Crystal & Space group & System & Theory & Calculated VBM–CBM gap [eV] & measured \\
\hline
AlCl3 & #167 & - & GW (G₀W₀@r2SCAN) & 6.16 & - \\
O7Si2Y2 & #227 & - & DD-r2SCANH with spin-orbit coupling & 8.00 & - \\
CaGa2N2 & #194 & - & DFT-r2SCAN & 1.79 & - \\
CaCo2O4 & #11 & - & DFT-HSE06 & 4.09 & - \\
ZrWO5 & P-1 & - & r2SCANh & 4.02 & - \\
CaO6Pt2Sn & #10 & - & DFT-HSE06 & 1.05 & - \\
AsGeH & #156 & - & r2SCAN+rVV10 & 1.80 & - \\
BaFSe & #12 & - & DFT-r2SCAN & 0.00 & - \\
Al4As5Ga & #156 & - & DFT-HSE06 & 2.11 & - \\
wurtzite GaP & P63mc & - & DFT-HSE06 & 2.12 & GaP (P63mc): band gap = 2.19 eV (nanostructure, film, 10 K, photoluminescence excitation) \\
CdZnSeS & P3m1 & - & DFT-HSE06 & 2.29 & Cd0.5Zn0.5S0.5Se0.5 (wurtzite, P63mc): band gap = 2.43 eV (film, 300 K, optical transmission) \\
GeKNbO5 & #2 & - & DFT-HSE06 & 4.75 & - \\
MgNb2O12Ti2Zn2 & #148 & start: r²SCAN & GW (G₀W₀@r2SCAN) & 5.30 & - \\
KAuAl2Te4 & I41/acd & - & DFT-r2SCAN & 1.83 & - \\
AgKO14Si4Ta2 & #7 & - & HSEsol & 5.35 & - \\
Zn7O6S & C2 & - & an optimally tuned hybrid with spin-orbit coupling & 2.91 & - \\